formula, space group, system, functional, result, expt.
Cl2Sc2Si, R-3m, -, r2SCAN+D4, total magnetic moment per atom 0.00 Bohr magnetons per atom, -
CaCr2O4, Pnma, -, r2SCAN, incompressibility 195 GPa, "bulk modulus = 183 GPa (295 K, synchrotron X-ray diffraction to 16.2 GPa)"
Cl4W, C2/m, (2 0 -3) facet, r2SCAN+rVV10, E_surf 0.16 J/m^2, -
orthorhombic MnO3Y, -, -, r2SCAN, mass per unit volume 5.65 g/cc; decomposition energy ΔEd (compound minus competing phases) -24 meV per atom; energy of cohesion 6.20 eV/atom, "MnO3Y (hexagonal, P63cm): density = 5.14 g/cm³ (single crystal)"
Nowotny–Juza LiPZn, -, -, HSEsol, total magnetic moment per atom 0.00 Bohr magnetons per atom, -
MgS3Sc2, P-3m1, -, isotropic Eliashberg theory in PBEsol, Tc (isotropic Migdal–Eliashberg) 0.9 K, -
GePtTe, P213, -, r2SCAN, average volume per atom 20.8 A^3/atom, -
InLi2Pt, F-43m, -, PBEsol, shear modulus G 24 GPa; Young's modulus 66 GPa, -
Al4HfNi2Zn, I4/mmm, "(0 0 1) facet, spin-restricted", r2SCAN, E_surf 1.95 J/m^2, -
Ir3Sm3Zn, Cmcm, -, r2SCAN, mass per unit volume 12.18 g/cc; decomposition energy ΔEd (compound minus competing phases) 5 meV per atom; density of states at the Fermi energy 0.62 per eV per atom, -
Li4MgN6Si2Sr2, C2/m, temperature: 300, Boltzmann equation in PBEsol, "average lattice thermal conductivity at 300 K from the Boltzmann transport equation (PBEsol) 3.22 W/m-K; lattice thermal conductivity along the least conductive direction at 300 K (BTE, PBEsol) 2.59 W/m-K; κL,max/κL,min at 300 K from the PBEsol phonon BTE 1.63; phonon ⟨Γ/ω⟩ at 300 K (PBEsol, BTE) 4.20 %; relative contribution of phonon coherences to the lattice thermal conductivity at 300 K (BTE, PBEsol) 13.00 %", -
Nb6PdRh, Pm-3, -, r2SCAN, width of the photon-energy interval showing hyperbolic behaviour 0.00 eV; metric chroma (C*) 2; CIELAB lightness 86; CIELAB a* -2; CIELAB b* 0.0; lowest of the three principal plasma energies 2.90 eV, -